DFT results

O incorporated into Al48N48 by VASP (PBEsol, Makov-Payne) -> depth of E(+/−) 0.0798 eV, U_eff -0.0428 eV
Zn-doped (10^19 cm⁻³) GaAs alloyed with 40% AlAs and grown at 650 °C with an anion share of 0.3 by VASP (PBEsol with hybrid band edges) -> base-10 logarithm of the hole concentration per cm³ 18.62, log₁₀ of the concentration of compensating charges in cm⁻³ 18.04, solute supersaturation Δμ 0.115 eV
GeMgO4Sr (space group No. 62) by NEVPT2 -> position of the ³T_2(³F) band of Ni²⁺ 0.91 eV, Ni²⁺ ³T_1(F) absorption band energy 1.59 eV, Ni²⁺ ³T_1(P) band position 3.22 eV
Li2PbF6 (space group R-3) by HSE06 -> calculated smallest direct gap 5.29 eV
Ba4Sb3SiZn2 (space group No. 8) by r²SCAN -> enthalpy of formation -0.86 eV per atom
WS2:Ta ([Ta] = 10^19.5 cm⁻³, growth temperature 900 °C, anion share 0.75) by HSE06 defect energies in mass action -> base-10 logarithm of the hole concentration per cm³ 18.26, solute supersaturation Δμ -0.736 eV
half-Heusler LiMgSb by HSE06 -> calculated smallest direct gap 2.47 eV
Ca2BiI (space group P63/mmc) by HSE06 -> calculated smallest direct gap 1.63 eV
F–Si–O–Si(CH2)(O)–F surface dimer (strain ε = +1%) by Quantum ESPRESSO (PBE, equivalent core) -> O(1s) core-electron binding energy shift -0.06 eV, Si 2p CLS (right atom) 3.29 eV
TaC/HfO2(2.5 nm)/SiO2(0.5 nm) MOS structure whose oxygen plane contains 3 C by PBE -> work per unit area to separate the interface into two free surfaces 8.48 J m-2
KMnO4 (space group I-42m) by r²SCAN+U -> average volume per atom 17.6 A^3/atom; vs lab value: KMnO4 (Pnma): volume = 16.20 Å³/atom (diffraction)
Si(NH)–O–Si dimer capped with HO on the left and H on the right (+0.5% strain) by Quantum ESPRESSO (PBE, equivalent core) -> O(1s) core-electron binding energy shift 0.46 eV, Si 2p CLS (right atom) 1.24 eV